{"compound": "ScCr2AlO6", "space_group": "R3, no. 146", "method": "DFT (PBEsol)", "unit cell dimension a [Å]": 5.001, "cell parameter along the c axis [Å]": 13.54, "D_calc [g/cm^3]": 4.618, "average nearest-neighbor distance [Å]": 1.936, "minimum first-shell distance around Sc [Å]": 2.024, "longest Sc bond length in the first coordination shell [Å]": 2.190}
{"compound": "Ta4SnC2Se", "space_group": "P-6m2", "method": "WC", "remark": "doubtful: it includes the strain energy of another functional's geometry", "formation energy per atom [eV per atom]": -0.53}
{"compound": "Pb3Bi4", "space_group": "P-43m, no. 215", "system": "at p = 2 GPa", "method": "optB88-vdW", "calculated band gap [eV]": 0.00}
{"compound": "ReCo3", "space_group": "P63/mmc, no. 194", "method": "DFT (PBEsol)", "formation energy per atom [eV per atom]": -0.05}
{"compound": "α-quartz SiO2", "experiment": "SiO2 (P42/mnm): optical gap = 8.75 eV (single crystal, 290 K, optical absorption threshold)", "method": "GW (G₀W₀@PBEsol)", "calculated minimum direct band gap [eV]": 9.180}
{"compound": "La6C2SnSb", "space_group": "Fm-3m, no. 225", "method": "DFT (PBEsol)", "remark": "without LO-TO splitting", "highest optical phonon frequency at Γ [1/cm]": 364}
{"compound": "TiSe2", "space_group": "Pbcn, no. 60", "system": "keeping the PbSe2 lattice", "method": "r2SCAN meta-GGA", "average nearest-neighbor distance [Å]": 2.387, "avg. NN distance at the Ti site (6 neighbors) [Å]": 2.939}
{"compound": "Nb3CoNi2Si3", "space_group": "P3m1", "system": "-1% biaxial strain in the (0001) plane", "method": "r2SCAN meta-GGA", "E_strain [meV atom⁻¹]": 2.920, "half-trace of the in-plane stress tensor (compression negative) [GPa]": -2.885}
{"compound": "MnNi5Fe2", "space_group": "I4/mmm, no. 139", "system": "(001)-plane biaxial strain: -3%", "method": "rev-vdW-DF2+SOC", "total magnetic moment per atom [μ_B/atom]": 1.34}
{"compound": "BClBrI", "space_group": "P21/m, no. 11", "system": "(010)-plane biaxial strain: +0.5%", "method": "G0W0+BSE", "binding energy of the lowest Q = 0 exciton [eV]": 2.614, "excitation energy of the lowest-lying bright excitonic state [eV]": 5.154, "index of refraction at 589 nm (excitons included)": 1.700}
{"compound": "LiLaTi2O6", "space_group": "Amm2, no. 38", "method": "DFT (PBEsol)", "D_calc [g/cm^3]": 4.848, "average nearest-neighbor distance [Å]": 1.956, "unit cell dimension a [Å]": 7.727, "b-axis lattice constant [Å]": 5.428, "cell parameter along the c axis [Å]": 5.513, "avg. NN distance at the Li site (12 neighbors) [Å]": 2.770}
{"compound": "Na3InCl6", "space_group": "R3, no. 146", "system": "at p = 4 GPa", "method": "DD-r2SCANH", "calculated minimum direct band gap [eV]": 7.441}